First-principles data

crystal, space group, case, method, average volume per atom [Å³/atom], experiment
NbW2MoS5Te3, Pm, -, DFT (LDA), 20, -
VO2, Fm-3m, at 6 GPa, MACE-MPA-0 (machine-learned potential), 9, VO2 (P21/c) at ambient pressure: volume 9.79 Å³/atom (diffraction)
Ge3Ta5C5Sn3, P3m1, -, rev-vdW-DF2, 18, -
In4Ga3As7, R3m, -, PET-OMat-S (machine-learned potential), 27, -
InN, -, -, DFT-PBE, 16, volume 15.39 Å³/atom (diffraction)
MnPO4, Cmcm, +2% biaxial strain in the (001) plane, DFT-PBE, 11, -
W6C5, C2/m, -, DFT-PBE, 11, -
Hf3N2O3, Cmcm, +2.25% uniaxial strain along [001], DFT-r2SCAN, 14, -
tetragonal SnP, -, -1% biaxial strain in the (001) plane, WC, 22, -
Ta4VC5, C2/m, at 3 GPa, MACE-MPA-0 (machine-learned potential), 11, -
Zn6S5Te, P3m1, -, DFT-PBEsol, 21, -
AgRu, P-6m2, -, DFT-r2SCAN, 15, -
InMn2AlSn2, P4mm, spins alternating (100) planes, DFT-PBE, 20, -
B20 NiSi, -, +2.4% biaxial strain in the (001) plane, DFT-PBEsol, 11, unstrained NiSi (Pnma): volume 12.15 Å³/atom (diffraction)
Ba3HfTi2O9, Amm2, -, DFT-PBEsol, 13, -
TiMoN, I-4m2, -1.6% biaxial strain in the (001) plane, PET-OMat-S (machine-learned potential), 12, -
B1 CsBr, -, -3% biaxial strain in the (001) plane, PBEsol+D3(BJ), 41, -
In5Al2PAs6, Imm2, -1% biaxial strain in the (001) plane, PET-OMat-S+D3(BJ) (machine-learned potential), 26, -
TaMoPt4Si6, Pm, -, MACE-MPA-0 (machine-learned potential), 15, -
spinel Zr3N4, -, -, DFT-PBE, 14, Zr3N4 (I-43d): volume 10.94 Å³/atom (diffraction)
BaCaTiSnO6, I-4, -, rigid-ion Morse (force field), 13, -
GeAs2S2Te2, I-4m2, -, DFT-PBE, 24, -
Ni2B, I4/mcm, -, DFT-PBE, 9, volume 8.82 Å³/atom (diffraction)
cubic SrTiO3, Pm-3m, -, DFT-PBEsol, 12, volume 11.91 Å³/atom (diffraction)